Simulation summary

Q: What does r2SCAN give for Na$_{2}$NiCl$_{4}$ (I4$_{1}$/amd, No. 141) (spins alternating (001) planes)?
A: The maximum local spin moment is 1.562 Bohr magnetons and the energy with respect to the ferromagnetically initialized state is 3.92 meV per Ni atom.

Task: estimate the PBE+U result for rock salt nickel oxide (+1.2% biaxial strain in the (001) plane) (remark: not the ground state; doubtful).
Answer: maximum local spin moment 1.808 Bohr magnetons
As measured, unstrained NiO (rocksalt (cubic), antiferromagnetic, Fm-3m) has an ordered moment of 1.77 μB (for Ni).

Q: What does PBE give for Mn3Ni2Si (Fd-3m)?
A: The maximum local spin moment is 3.440 Bohr magnetons.

Task: estimate the r2SCAN result for K$_{2}$Bi$_{2}$Ni$_{2}$O$_{7}$ (P$\bar{3}$m1, No. 164).
Answer: maximum local spin moment 1.860 Bohr magnetons

Task: estimate the PBE result for a 2D sheet of Ge$_{2}$MoCrTe$_{6}$.
Answer: maximum local spin moment 2.922 Bohr magnetons

Task: estimate the LDA result for a 2D sheet of VWSe$_{4}$ (+1% biaxial strain in its plane) (remark: doubtful: the smearing may have much effect on the result).
Answer: maximum local spin moment 0.000 Bohr magnetons

Task: estimate the PBEsol result for NiAu$_{4}$ (Im$\bar{3}$m, No. 229) (on the lattice of NiHg4).
Answer: maximum local spin moment 0.043 Bohr magnetons and spin polarization P close to the Fermi level -26.04 %

Q: What does PBE+U give for AgVF$_{5}$ (Pnma, No. 62)?
A: The maximum local spin moment is 0.990 Bohr magnetons.